First-principles data

| Compound | Space group | System | experiment | Method | Result |
|---|---|---|---|---|---|
| SrPdPtAs2(10-1) slab | P21/c | - | - | r2SCAN+rVV10 | work function Φ 4.2 eV |
| magnesium orthogermanate (Mg2GeO4) | Pnma | - | bulk modulus 124.6 GPa (powder, synchrotron XRD in a diamond-anvil cell) | r2SCAN+rVV10 | bulk modulus K 127 GPa |
| Zn4OS3 | P-43m | - | - | DFT (r2SCAN) | mean atomic volume 17 A^3/atom |
| SrIn | Fdd2 | - | - | DFT (r2SCAN) | crystallographic density Dx 4.89 g/cm^3; formation energy with respect to competing phases -29 meV per atom; cohesion energy 2.66 eV per atom; density of states at the Fermi level 0.16 per eV per atom |
| double perovskite Sr2YSbO6 | - | - | - | an independent-particle absorption spectrum (r2SCAN, shifted to HSE06's gap) | calculated energy of the absorption threshold above the fundamental gap 0.41 eV; optical anisotropy Δn (589 nm) 0.010; n(589 nm) 1.89 |
| YAl | Pm-3m | (111) surface | - | DFT (r2SCAN) | E_surf 1.3 J/m^2 |
| B1 titanium monoxide | - | gap: HSE06, wavelength: 248, period: 100, width: 30, height: 150 | - | PBEsol, with independent particles | film n at 248 nm 0.93; k_film(248 nm) 0.14 |
| Ti2NbBi | P42/mmc | - | - | r2SCAN+rVV10 | hyperbolic bandwidth 0.00 eV; C* 4; L* 79; redness (a*) 1; color coordinate b* 4; minimum plasma frequency over polarization directions 3.01 eV |
| Pb4HfTi3O12 | I4mm | - | - | hybrid DFT (HSE06) | E_form -2.4 eV per atom |
| Mg3Hg2Se5 | I-4m2 | - | - | DFT (r2SCAN) | E_form -1.0 eV per atom |
| CaZn(CO3)2 | R-3 | - | - | rev-vdW-DF2 | net spin moment 0.0 Bohr magnetons per atom |
| TiV3O9 | C2/m | - | - | r2SCAN+U | bulk modulus K 136 GPa |